First-principles data

Sr₃AsClBr₂ (P4/mmm); DFT (PBEsol) (remark: without LO-TO splitting); highest phonon wavenumber at q = 0 (without LO–TO splitting): 170 cm^-1
Ca₂TaO₃ (calcium tantalum oxide) (Immm), at 16 GPa; DFT (PBEsol); calculated E_g: 0.00 eV
C₃H₃IN₂O₃ (P2₁/m), at 1.5 GPa; MACE-MPA-0+D3(BJ) (machine-learned potential); frequency of the lowest Γ-point optical mode (negative values denote imaginary frequencies): 42.01 cm^-1
Cr2In2C (P63/mmc), on the lattice of Mo2In2C; DFT (PBEsol); mean nearest-neighbour (NN) spacing: 2.403 Å; mean distance between the chromium site and the 3 closest atoms: 2.026 Å
Hg₂Pb₃S₃Te₂ (I4̄m2), on the lattice of Cd3Hg2S3Te2; DFT (PBEsol) (remark: doubtful: the gap is so narrow that the bands may be inverted); electron band mass: 0.37 m0
ErRu₂GaC (erbium ruthenium gallium carbide) (Cmcm); HSE12s; net magnetization: 0.79 μB per atom
BaLaFeSnO6 (Pc), spins alternating (001) planes; DFT (PBEsol); cell volume per atom: 13.1 Å^3/atom
LiNbO₂ (lithium niobium oxide) (P6₃/mmc), -3.6% uniaxial strain along [11-20]; hybrid DFT (HSE06); lattice constant a: 2.886 Å; cell length c: 10.46 Å; crystal density: 5.945 g/cm3; mean nearest-neighbour (NN) spacing: 2.074 Å; shortest O nearest-neighbour distance: 2.066 Å; largest O–ligand distance in the first coordination shell: 2.152 Å [observed: unstrained LiNbO2 (P63/mmc): a = 2.921, c = 10.459 Å (diffraction)]